First-principles data

Crystal; Symmetry; Case; Functional; Result; observed
Co2IrMn2Ta; Pmma; -; DFT-PBE; largest atomic spin magnetic moment 2.740 μ_B; -
S5SeTe2Zr4; P3m1; pressurized to 2 GPa; PBE+D3(BJ); volume 22.6 Å³ per atom; -
Zn; I-43d; -; SevenNet-l3i5 (machine-learned potential); volume 16.1 Å³ per atom; Zn (P63/mmc): volume = 15.21 Å³/atom (diffraction)
wurtzite GaAs; P63mc; -; PBEsol+D3(BJ); calculated band gap E_g 0.56 eV; GaAs (sphalerite, F-43m): band gap = 1.42 eV (298 K)
Al3PAs2; Imm2; on the lattice of Ga3PAs2; DFT-HSE06; calculated min. direct gap 2.257 eV; -
MoVC2; R-3m; -; AM05; "near-Fermi-level density of states (DOS, window half-width ≈ 0.2 eV) 0.555 states/eV per atom; mean Fermi velocity ⟨v_F⟩ 5.171 10⁵ m/s"; -
cubic perovskite KNbO3; -; -; GW (G₀W₀@PBE); calculated min. direct gap 2.986 eV; -
NaGe2; P-3m1; -; PET-OMAD-S (machine-learned potential); formation enthalpy -0.06 eV/atom; -